Computed values

PET-OMAD-S+D3(BJ) (machine-learned potential) predicts that ZnCl2 in R-3m has an elastic stiffness constant C44 of 5.99 GPa and a Poisson's ratio ν_H in the Hill approximation of 0.295.

GFN1-xTB (tight binding) predicts that CSi5 in P3m1, No. 156 has an elastic stiffness constant C44 of 45.35 GPa, a Poisson's ratio ν_H in the Hill approximation of 0.293, a hardness (Vickers, empirical estimate) of 6.675 GPa, a speed of sound (longitudinal, polycrystalline) of 8.091 km/s, a transverse wave speed c_T in a polycrystalline solid of 4.379 km/s and a Debye characteristic temperature from elastic data of 552.1 K.

MACE-MPA-0 (machine-learned potential) predicts that GeIr8Si7 in R3, No. 146 has an elastic stiffness constant C44 of 98.52 GPa, a Poisson's ratio ν_H in the Hill approximation of 0.331, a speed of sound (longitudinal, polycrystalline) of 5.452 km/s, a transverse wave speed c_T in a polycrystalline solid of 2.738 km/s and a Debye characteristic temperature from elastic data of 385.1 K.

Stillinger-Weber (force field) gives hexagonal SZn (initial structure: wurtzite) an elastic stiffness constant C44 of 20.39 GPa. When it is measured, the C44 is 28.6 GPa.